Simulation summary

formula & space group & case & expt. & theory & remark & result \\
\hline
rock-salt lanthanum monotelluride & Fm-3m & - & volume = 32.91 Å³/atom (diffraction) & DFT (PBEsol) & - & cell volume per atom 32.6 Å^3/atom \\
gallium monosulfide & P-6m2 & - & - & PBE+D3 & - & direction-averaged hole mass mh (harmonic mean) 0.362 m₀ \\
BiSbO2Te2 & Cmmm & - & - & DFT (r2SCAN) & doubtful: it includes the strain energy of another functional's geometry & E_f -0.49 eV/atom \\
SrAl2ZrO6 & P4/mmm & - & - & DFT (r2SCAN) & - & direction-averaged hole mass mh (harmonic mean) 0.820 m₀ \\
Mg3ZnS4 & P-6m2 & - & - & DFT (PBEsol) & - & lowest zone-center optical phonon frequency (negative if imaginary) 39.58 1/cm; relative permittivity εr (electronic contribution, averaged over directions) 5.095 \\
tetragonal strontium hafnium oxide & - & +3% biaxial strain in the (001) plane & - & DFT (PBE) & - & cell volume per atom 14.5 Å^3/atom \\
Sn5GeSi10 & P2 & -1% biaxial strain in the (100) plane & - & hybrid DFT (HSE06) & - & computed band-gap energy 0.53 eV \\
SnSi5C6 & P3m1 & at 4.5 GPa & - & DFT (PBEsol) & - & unit cell dimension a 3.135 angstrom; lattice parameter c 15.47 angstrom; D_calc 4.177 g/cc; average nearest-neighbour interatomic distance 1.884 angstrom; shortest C–X distance (X in the first shell) 1.829 angstrom; longest center-to-vertex distance in the C coordination polyhedron 2.036 angstrom \\
NbWReS6 & - & 2D sheet, +2.4% biaxial strain in its plane & - & DFT-LDA & - & VBM depth below vacuum 5.57 eV \\
TiMoTe4 & P-6m2 & +1.2% biaxial strain in the (0001) plane & - & DFT-LDA & - & computed band-gap energy 0.00 eV \\
BiSbTe3 & R3m & at 8 GPa & - & DFT (PBEsol) & - & cell volume per atom 27.5 Å^3/atom \\
Na2CrOF4 & Cmcm & - & - & PBE+U & - & maximum spin magnetic moment on a single atom 2.440 μ_B \\